When ordered Ba0.2Ca0.8Se (C2/m, No. 12) is calculated with r²SCAN+SOC, the calculated band gap E_g is 2.30 eV.
When Co3Se4 (C2/m) is calculated with rev-vdW-DF2, the calculated band gap E_g is 0.00 eV.
We ran LDA (VWN) on MnTe2 (P-3m1) and found that its calculated band gap E_g is 0.00 eV.
We ran DFT-PBEsol on the (110) intermetallic UNi2Sn surface (Fm-3m, No. 225) (slab thickness = 9.0 Å) and found that its calculated band gap E_g is 0.00 eV.
We ran DFT-HSE06 on a (11-20)-oriented surface of magnesium lanthanum manganese oxide (MgLa2MnO6) (R-3, No. 148) (slab thickness = 11.0 Å) and found that its calculated band gap E_g is 3.23 eV.
When the (11-20) surface of Ag2CuAl2 (R3m) (8.6 Å film) is calculated with r²SCAN+rVV10, the calculated band gap E_g is 0.00 eV.
When the (100) surface of GaAl4Sb5 (I-4m2) (6.5 Å film) is calculated with DFT-PBEsol, the calculated band gap E_g is 0.00 eV. Experimentally, Al0.8Ga0.2Sb (alloy, F-43m) has a band gap of 1.49 eV (300 K, cast ingot, p-type 8.6e17 to 2.8e18 cm-3, optical).
We ran DFT-r2SCAN on a slab model of the (100) surface of titanium tungsten boride (Ti2WB2) (thickness: approx. 9 Å, indexing: ordered cell) and found that its calculated band gap E_g is 0.00 eV.
When sodium lead chloride (Na3Pb2Cl8) (P-1, No. 2) is calculated with DFT-r2SCAN, the calculated band gap E_g is 0.00 eV.
We ran DFT-HSE06 on the (010) intermetallic Ca2Pt2GaSn3 surface (Cm, No. 8) (slab thickness = 8.7 Å) and found that its calculated band gap E_g is 0.00 eV.
When the (100) Ti5WGe2Si2 surface (Cmmm, No. 65) (slab thickness = 5.3 Å) is calculated with r²SCAN+SOC, the calculated band gap E_g is 0.00 eV.
When Au4Ag2CdSn2 (Cm) is calculated with DFT-r2SCAN, the calculated band gap E_g is 0.00 eV.
We ran EV93 on hafnium titanium nitride (HfTi4N4) (I4/m, No. 87) and found that its calculated band gap E_g is 0.00 eV.
When intermetallic Co3Ni2Ag (P-6m2, No. 187) is calculated with HISS, the calculated band gap E_g is 0.00 eV.
When a (100)-oriented surface of palladium silicide (Pd13Si2) (P-1, No. 2) (slab thickness = 9.7 Å) is calculated with DFT-HSE06, the calculated band gap E_g is 0.00 eV.
We ran sX-LDA on the (100) trirutile LiNbWO6 surface (slab thickness = 7.0 Å) and found that its calculated band gap E_g is 4.06 eV.
When niobium molybdenum carbide (Nb5MoC6) (P-62m, No. 189) is calculated with DFT-HSE06, the calculated band gap E_g is 0.00 eV.
When a (10-10)-oriented surface of rhodium germanide (RhGe4) (P3121, No. 152) (slab thickness = 3.6 Å) is calculated with DFT-HSE06, the calculated band gap E_g is 0.00 eV. Measurements on bulk RhGe4 (hexagonal, P3121) find a band gap of 0 eV (a metal, no gap).
When the (110) intermetallic VPt8 surface (I4/mmm, No. 139) (slab thickness = 17.6 Å) is calculated with r²SCAN+D3(BJ)-ATM+SOC, the calculated band gap E_g is 0.00 eV.
When the (100) InGaSSe surface (Pmn21, No. 31) (slab thickness = 7.8 Å) is calculated with HISS, the calculated band gap E_g is 1.79 eV.
When rubidium zirconium chloride (Rb2ZrCl6) (I4/m, No. 87) is calculated with DFT-HSE06, the calculated band gap E_g is 5.07 eV.
We ran rMS-RPBEl on Ca3SiO (Pm-3m) and found that its calculated band gap E_g is 0.31 eV. When Ca3SiO (Pnma) is measured, the band gap is 0.87 eV (powder, diffuse reflectance).
When the (10-10) NaICl2 surface (P63/mmc, No. 194) (slab thickness = 3.8 Å) is calculated with DFT-PBEsol, the calculated band gap E_g is 1.92 eV.
We ran B1WC on InGa3Al4Sb4As4 (P1, No. 1) and found that its calculated band gap E_g is 0.88 eV.